First-principles data

* tetragonal AuCsCl$_3$ perovskite (space group #139): GGA-PBEsol calculated band-gap energy 0.54 eV
* grossular (Al$_2$Ca$_3$Si$_3$O$_{12}$), on the r2SCAN+rVV10 structure: r2SCAN meta-GGA high-frequency dielectric constant 3.06
* brucite MgO$_2$H$_2$ (space group #164): vdW-DF-cx isotropic shear modulus 40.6 GPa, polycrystalline Young's modulus E 96.6 GPa, orientation-averaged Poisson's ratio 0.189, elastic tensor component C$_{11}$ 159 GPa, elastic tensor component C$_{12}$ 44.2 GPa, elastic tensor component C$_{13}$ 12.0 GPa [experimental value: shear modulus 33.4 GPa (Brillouin elastic constants), C11 156.7 GPa (brucite, trigonal, single crystal, 300 K, Brillouin scattering), C12 44.4 GPa (brucite (CdI2-type, trigonal), single crystal, 300 K, Brillouin spectroscopy), C13 12 GPa (brucite, trigonal, single crystal, 300 K, Brillouin scattering)]
* tetragonal YLiF$_4$: BLYP (remark: the highest polar mode's) long-wavelength transverse optical (TO) phonon frequency 396 cm⁻¹
* Eu3Sb4S9 (space group Pnma): DFT-LDA magnetization M 1.29 μB per atom
* BiPbO$_2$Cl (space group #63): RPBE mean atomic volume 21.9 A^3/atom [experimental value: volume 19.49 Å³/atom (diffraction)]
* GaBr$_3$ (space group #14): GGA-PBEsol unit-cell edge length a 8.989 Å, lattice parameter b 5.790 Å, cell length c 11.035 Å, lattice parameter β 107.60 deg
* Li$_2$SO$_4$·H$_2$O (space group #4): revPBE (remark: of the electrons alone, at long wavelengths) RI 1.47, linear birefringence 0.0277 [experimental value: refractive index 1.465 (at 589 nm, least principal value, sodium D line), size of the birefringence 0.024 (single crystal, at 1064 nm)]
* Mn$_4$Be$_3$Si$_3$O$_{12}$S (space group #218): vdW-DF3-opt2 elastic tensor component C$_{33}$ 159 GPa, elastic tensor component C$_{44}$ 51.1 GPa, elastic tensor component C$_{66}$ 51.1 GPa
* rock-salt RbCl (space group Fm-3m): PET-OMat, harmonic, on a structure that the potential relaxed and DFT didn't (remark: without LO-TO splitting) highest phonon wavenumber at q = 0 (without LO–TO splitting) 101 cm⁻¹ [experimental value: RbCl (Fm-3m): highest zone-centre phonon 118 cm⁻¹ (film, far-infrared transmission)]
* m-VLaO$_4$: HSE06 hybrid DFT (remark: the highest of several in any direction) LO phonon frequency at Γ 967 cm⁻¹
* AlTa$_4$C$_3$ MAX phase: HSEsol elastic tensor component C$_{33}$ 410 GPa, elastic tensor component C$_{44}$ 199 GPa, elastic tensor component C$_{66}$ 163 GPa
* Tl3VS4 (space group I-43m): vdW-DF-cx unit-cell edge length a 7.463 Å [experimental value: a = 7.51 Å]
* Al$_5$Y$_3$O$_{12}$ garnet, on the r2SCAN structure: G0W0@r2SCAN calculated band-gap energy 7.42 eV [experimental value: band gap 8.0 eV]
* In$_2$HgTe$_4$ (space group #121): optB88-vdW elastic tensor component C$_{33}$ 35.9 GPa, elastic tensor component C$_{44}$ 16.8 GPa, elastic tensor component C$_{66}$ 22.9 GPa [experimental value: C33 44.7 GPa (defect stannite, single crystal, ultrasonic pulse superposition), C44 21.4 GPa (defect stannite, single crystal, 77 K, ultrasonic), C66 24.1 GPa (defect stannite, single crystal, 77 K, ultrasonic)]
* chalcopyrite MgSiP$_2$, on the r2SCAN structure: G0W0@PBE calculated smallest valence-to-conduction band separation at the same k-point 2.17 eV [experimental value: band gap 2.2 eV]
* LiCu3TiS4 (space group P-43m): vdW-DF-cx unit-cell edge length a 5.441 Å [experimental value: a = 5.506 Å (single crystal, 293 K, single-crystal X-ray diffraction)]
* rock-salt TiN: PBE0 elastic tensor component C$_{33}$ 641 GPa, elastic tensor component C$_{44}$ 187 GPa, elastic tensor component C$_{66}$ 187 GPa [experimental value: C44 163 GPa (cubic)]
* Si$_2$ON$_2$ (space group #36): MS2 incompressibility 131 GPa
* Yb2Ti2O7 (space group Fd-3m): vdW-DF3-opt2 Yb spin moment 0.77 μB [experimental value: ordered moment 0.95 μB (for Yb, at 0.06 K, by neutron diffraction, on a powder)]
* VGdO$_4$ (space group #141): revPBE mean atomic volume 14.4 A^3/atom [experimental value: volume 13.63 Å³/atom (diffraction)]
* K$_2$CeP$_2$O$_8$ (space group #141): r2SCANh ΔH$_f$ -2.81 eV per atom
* Cs$_2$W$_3$O$_{12}$Te (space group #173): RPBE (remark: it relaxed far from the starting structure) unit-cell edge length a 7.467 Å, cell length c 13.681 Å [experimental value: a = 7.328, c = 12.408 Å (296 K, diffraction)]
* VAgK$_2$S$_4$ (space group #70), on the r2SCAN+rVV10 structure: G0W0@r2SCAN calculated band-gap energy 2.68 eV
* cementite (Fe$_3$C) (space group #62): GGA-PBEsol ΔH$_f$ -0.01 eV per atom [experimental value: formation enthalpy 0.0653 eV/atom (298 K)]
* Cd$_4$As$_2$I$_3$ (space group #205): HSE06+D3 unit-cell edge length a 12.881 Å [experimental value: a = 12.993 Å (diffraction)]
* calomel (HgCl): revPBE (remark: it relaxed far from the starting structure) calculated band-gap energy 3.59 eV [experimental value: band gap 3.5 eV]
* cubic ZrO$_2$ (space group #225): vdW-DF3-opt2 unit-cell edge length a 5.089 Å [experimental value: a = 5.08 Å (fluorite)]
* EuTiO3 (space group Pm-3m): GGA-PBEsol mean atomic volume 11.7 A^3/atom [experimental value: volume 11.91 Å³/atom (diffraction)]
* rock-salt KI: optB86b-vdW mean atomic volume 43.1 A^3/atom [experimental value: volume 43.78 Å³/atom (diffraction)]
* InCl$_3$ (space group #12): r2SCAN+D4 unit-cell edge length a 6.442 Å, lattice parameter b 11.142 Å, cell length c 6.351 Å, lattice parameter β 109.32 deg [experimental value: a = 6.415, b = 11.09, c = 6.292 Å (229.99 K, X-ray diffraction, on the paper's own axes)]
* Heusler Rh2MnGe (space group Fm-3m): OFR2 ΔH$_f$ -0.45 eV per atom